compound & space group & system & functional & result & expt. \\
\hline
ordered Sc0.25Ga0.25Al0.5N & No. 25 & biaxial ε∥ = +1%, (001) plane & HSE & theoretical smallest direct gap 3.861 eV & - \\
Cd3PbS4 & No. 8 & same cell size and shape as PbCd3Se4 & HSE & theoretical smallest direct gap 2.339 eV & - \\
CsHSn & No. 40 & - & BLYP & theoretical smallest direct gap 0.484 eV & - \\
PtS6SnZr & No. 156 & - & HSE & theoretical smallest direct gap 2.068 eV & - \\
ordered Mg0.25Hg0.75Te & No. 215 & - & evGW0@r2SCAN & theoretical smallest direct gap 0.696 eV & - \\
Cd6S7Zn & No. 160 & - & DD-r2SCANH & theoretical smallest direct gap 2.500 eV & - \\
PtZr2S3Se3 & P3m1 & - & HSE & theoretical smallest direct gap 1.702 eV & - \\
MgBePb2P4 & I-4 & - & HSE & theoretical smallest direct gap 0.911 eV & - \\
O6P2Sr & No. 162 & - & HSE & theoretical smallest direct gap 7.919 eV & - \\
LiMgRbS2 & No. 119 & - & CAM-B3LYP & theoretical smallest direct gap 7.392 eV & - \\
AlHPRb & No. 186 & biaxial ε∥ = -3%, (0001) plane & B3LYP+SOC & theoretical smallest direct gap 3.473 eV; E_strain 14.41 meV per atom; mean biaxial stress (tension positive) -3.566 GPa & - \\
Al7AsSb6 & R3m & - & HSE & theoretical smallest direct gap 1.068 eV & - \\
TlInCl3 & R3 & - & DD-r2SCANH & theoretical smallest direct gap 3.981 eV & - \\
Al2CuLiSe4 & No. 121 & - & HSE & theoretical smallest direct gap 2.555 eV & - \\
ordered Hg0.2Zn0.8Se0.6Te0.4 & No. 44 & - & DD-r2SCANH & theoretical smallest direct gap 1.486 eV & - \\
chalcopyrite AgInS2 & No. 122 & - & B3PW91 & theoretical smallest direct gap 1.748 eV & band gap = 1.87 eV (300 K) \\
F3InMg & No. 221 & - & GGA-PBEsol & theoretical smallest direct gap 2.978 eV & - \\
I3In2Na & No. 71 & biaxial ε∥ = -1.5%, (010) plane & SCAN+rVV10 & theoretical smallest direct gap 2.092 eV & - \\
S2Se2SnZr & No. 44 & - & HSE & theoretical smallest direct gap 0.716 eV & - \\
AsBGa3P3 & No. 38 & - & HSE12s+SOC & theoretical smallest direct gap 1.651 eV & - \\
CsF6InZn & No. 149 & - & HSE & theoretical smallest direct gap 6.808 eV; harmonic mean of the directional hole effective masses 4.932 m₀ & - \\
LiNO3 & No. 155 & - & r2SCAN0 & theoretical smallest direct gap 6.404 eV & - \\
CdF2 & P3m1 & - & r2SCAN+D3(BJ)-ATM & theoretical smallest direct gap 3.479 eV & CdF2 (Fm-3m): smallest direct gap = 8.4 eV \\
ordered Ba0.5Sr0.5ScS3 & No. 8 & - & Hartree-Fock & theoretical smallest direct gap 9.783 eV & - \\
Ag2BaS2 & No. 141 & - & HSE & theoretical smallest direct gap 3.230 eV & - \\
ordered Ga0.25Sc0.25In0.5N & No. 12 & - & DD-r2SCANH & theoretical smallest direct gap 2.519 eV & - \\
AsLiSr & No. 187 & - & r²SCAN & theoretical smallest direct gap 1.331 eV & - \\
Ba2CdBi2 & Cmc21 & - & r²SCAN & theoretical smallest direct gap 0.327 eV & - \\
Ag3PS4 & No. 121 & - & evGW0@r2SCAN & theoretical smallest direct gap 2.474 eV & Ag3PS4 (Pmn21): band gap = 2.43 eV (powder, diffuse reflectance) \\
Li5PSe & No. 123 & same cell size and shape as Li5PS & HSE & theoretical smallest direct gap 2.832 eV & - \\
C2SiTi & No. 186 & - & LDA & theoretical smallest direct gap 0.970 eV & - \\
ordered Mg0.25Hg0.5Zn0.25Te & No. 25 & - & evGW0@r2SCAN & theoretical smallest direct gap 1.194 eV & - \\